Simulation summary

| compound | symmetry | system | lab value | method | volume [Å^3/atom] |
|---|---|---|---|---|---|
| HfS₃Sn | Pnma, orthorhombic | -3% uniaxial deformation along [010] | unstrained HfS3Sn (Pnma): volume 23.42 Å³/atom (diffraction) | SevenNet-l3i5 (machine-learned potential) | 24.8 |
| CdZnTe2 | P-4m2 | -2.4% biaxial strain in the (110) plane | - | DFT-PBE | 31.7 |
| C₆Si₅Sn | C2, monoclinic | 15 GPa | - | DFT-PBEsol | 10.5 |
| KPb₂ | Fd-3m, cubic | - | KPb2 (P63/mmc): volume 34.44 Å³/atom (diffraction) | DFT-PBEsol | 35.1 |
| ordered Sn₀.₅Ge₀.₅Se₂ | P2/m, monoclinic | - | - | DFT (LDA) | 23.0 |
| hexagonal SeZn | - | +0.8% uniaxial deformation along [0001] | unstrained SeZn (P63mc): volume 22.39 Å³/atom (diffraction) | Stillinger-Weber (force field) | 22.8 |
| wurtzite AlN | - | 5 GPa | AlN (P63mc) at ambient pressure: volume 10.43 Å³/atom (diffraction) | DFT-PBE | 10.4 |
| SiO2 | C2/c | - | volume 17.22 Å³/atom (diffraction) | non-SCC DFTB (tight binding) | 13.9 |
| stannite Ag₂CdSe₄Sn | - | - | - | PET-OMat-S (machine-learned potential) | 28.9 |
| wurtzite SiGe | P63mc | -3.6% uniaxial strain along [0001] | - | MACE-MPA-0 (machine-learned potential) | 21.4 |
| Au₇Bi₃In₃Sn₂ | P3m1, trigonal | -1% isotropic strain within the (0001) plane | - | DFT-PBE | 25.2 |
| Nb | Im-3m, cubic | - | volume 17.98 Å³/atom (diffraction) | MACE-MPA-0 (machine-learned potential) | 18.2 |
| AlBGa₂P₄ | P3m1, trigonal | - | - | PET-OMAD-S (machine-learned potential) | 17.9 |
| ilmenite LiNbO₃ | - | -2.4% isotropic strain within the (0001) plane | unstrained LiNbO3 (R-3): volume 11.26 Å³/atom (diffraction) | DFT-PBE | 11.2 |
| cubic perovskite O₃PbSn | - | - | O3PbSn (Fd-3m): volume 15.39 Å³/atom (diffraction) | SevenNet-0 (machine-learned potential) | 14.0 |
| ordered GaP₀.₅As₀.₅ | P3m1, trigonal | - | - | DFT-PBE | 22.2 |